Computed values

rev-vdW-DF2 predicts that the niobium tin platinum sulfide NbSnPtS6 [P3m1] (2 GPa) has an average volume per atom of 19.3 Å³/atom. HSE06 predicts that Be2Cd3SSe4 [I-4m2] (under biaxial strain of -3% in the (001) plane) has an average volume per atom of 22.3 Å³/atom. PBEsol gives ordered ScSn0.75Ge0.25 [Pmm2] (uniaxially strained by -3% along [001]) an average volume per atom of 21.4 Å³/atom. PBEsol gives TaC [P63/mmc] (started as wurtzite) an average volume per atom of 12.9 Å³/atom. In the lab, TaC (Fm-3m) shows a volume of 11.04 Å³/atom (diffraction). PBEsol gives the silver bismuth selenide Ag3BiSe4 [Pc] an average volume per atom of 27.1 Å³/atom. r2SCAN predicts that the rubidium sodium cobalt hydride Rb2NaCoH6 [P-3m1] has an average volume per atom of 16.6 Å³/atom. MS-B86bl predicts that Cd2Zn4Se3Te3 [P3m1] has an average volume per atom of 28.1 Å³/atom. HSE06 gives Zn6Hg2S6TeSe [Imm2] (under biaxial strain of +0.8% in the (001) plane) an average volume per atom of 23.0 Å³/atom.